crystal & space group & functional & result & lab value \\
\hline
MnFeAs & P-62m & r2SCAN meta-GGA & largest atom-resolved magnetic moment 3.74 μB; magnetic polarization J 0.00 T; unsigned degree of spin polarisation at EF 0.0 %; energy of the lowest non-ferromagnetic order relative to the ferromagnetic state -5 meV per magnetic atom & MnFeAs (tetragonal, P4/nmm): ordered moment 3.6 μB (for Mn, 290 K) \\
CdNa2Se2 & Cmc21 & r2SCAN+rVV10 & formation energy with respect to competing phases 1 meV atom⁻¹ & - \\
P2Te4O13 & P21/c & r2SCAN+D4 & cell volume per atom 13.8 A^3/atom & volume 13.76 Å³/atom (diffraction) \\
ReZrNaH6 & F-43m & r2SCAN meta-GGA & magnetic moment per atom 0.00 μ_B/atom & - \\
SnIn2MgP4 & P-42m & r2SCAN+rVV10 & calculated Kane energy at the minimum direct band gap 2.52 eV; calculated blueshift of the optical absorption onset from the electronic band gap 0.15 eV & - \\
Li2Mo3Ir15 & Cmmm & time-dependent r2SCAN & main EELS peak energy (TDDFT) 30.3 eV & - \\
ScKCs2F6 & Fm-3m & HSE06 hybrid DFT & calculated E_gap 9.17 eV & - \\
SnICl & P63mc & r2SCAN+rVV10 & heat of formation -0.82 eV/atom & - \\
GaTi2N MAX phase & - & r2SCAN meta-GGA & width of the hyperbolic energy window 0.00 eV; metric chroma (C*) 4; CIE L* 79; CIE a* -4; b* component in CIE L*a*b* color space 2; minimum plasma frequency over polarization directions 3.60 eV & - \\
Li2TiP2 & P-3m1 & r2SCAN meta-GGA & magnetic moment per atom 0.00 μ_B/atom & - \\
sodium niobium oxide & R3c & r2SCAN meta-GGA & theoretical density 4.55 g/cc; formation energy with respect to competing phases -51 meV atom⁻¹; cohesive energy (E_coh) 5.95 eV/atom & NaNbO3 (orthorhombic, Pbcm): density 4.55 g/cm³ \\
GaCuCa & Pnma & r2SCAN meta-GGA & cell volume per atom 19.3 A^3/atom & - \\
VScC2 & P-6m2 & r2SCAN meta-GGA & formation energy with respect to competing phases 18 meV atom⁻¹; density of states at the Fermi level 0.37 per eV per atom & - \\
BaAgAuSe2 & I-4m2 & r2SCAN+rVV10 & theoretical density 8.21 g/cc; cohesive energy (E_coh) 3.84 eV/atom & - \\
half-Heusler FeTaSb & - & r2SCAN, at 300 K with vibrations & phonon-corrected volume V at 300 K from the r2SCAN meta-GGA 17.35 A^3/atom & - \\
ordered SiI0.5Br0.5 & P3m1 & r2SCAN+D4, averaged at 300 K & direction-averaged hole mass 1.05 mₑ & - \\
ReMo2SiC & Cmcm & r2SCAN meta-GGA & magnetic moment per atom 0.00 μ_B/atom & - \\
Hg2Ba & P6/mmm & r2SCAN meta-GGA & theoretical density 9.25 g/cc; formation energy with respect to competing phases -49 meV atom⁻¹; cohesive energy (E_coh) 1.57 eV/atom; density of states at the Fermi level 0.84 per eV per atom & - \\
cupric sulfide & P-6m2 & DFT (PBEsol) & heat of formation -0.23 eV/atom & CuS (covellite, P63/mmc): formation enthalpy -53.1 kJ/mol (298.15 K) \\
HfCaN2 & P4/nmm & r2SCAN meta-GGA & average electron effective mass 0.39 mₑ & - \\
potassium dichloroiodate(I) & Pa-3 & r2SCAN+rVV10 & calculated E_gap 2.64 eV & - \\
LiPdH2 & P4/mmm & phonons alone in PBEsol, at 300 K & electron mean free path at 300 K 18.9 nm & - \\
PdK3Cl5 & Pnma & r2SCAN+rVV10 & magnetic moment per atom 0.00 μ_B/atom & - \\
barium hexafluorostannate & R-3 & HSE06 hybrid DFT & calculated Eg^dir 7.85 eV & - \\
WTe2I & Pmmn & r2SCAN+rVV10 & cell volume per atom 29.7 A^3/atom & - \\
La3In4Ge & I4/mcm & DFT (PBEsol) & mean linear thermal expansion coefficient at 300 K (full QHA, PBEsol) 14.4 ×10⁻⁶ K⁻¹; fraction of the positive thermal expansion canceled by negative-Grüneisen modes at 300 K (PBEsol) 0.0 %; mismatch of mean αL(300 K) with 21 × 10⁻⁶ K⁻¹ (DFT-PBEsol) 7.6 ×10⁻⁶ K⁻¹ & - \\
antiperovskite La3InN & Pm-3m & r2SCAN meta-GGA & heat of formation -1.02 eV/atom & - \\
ThTi2O6 & C2/m & r2SCAN meta-GGA & electronic contribution to the dielectric constant 5.05; lowest optical phonon frequency at Γ 114 cm⁻¹; highest phonon frequency at Γ with the non-analytical term correction 815 cm⁻¹; average frequency of the IR-active modes 193 cm⁻¹ & - \\
CaLiAs & Pnma & r2SCAN meta-GGA & ε_elec from r2SCAN 7.88 & - \\
SnNbSb & Fmmm & r2SCAN+rVV10 & cell volume per atom 21.9 A^3/atom & - \\
LiOsO2Cl2 & I-4m2 & r2SCAN meta-GGA & cell volume per atom 17.5 A^3/atom & - \\
Ti3K5O6F5 & P21/m & HSE06 hybrid DFT & calculated Eg^dir 4.32 eV & - \\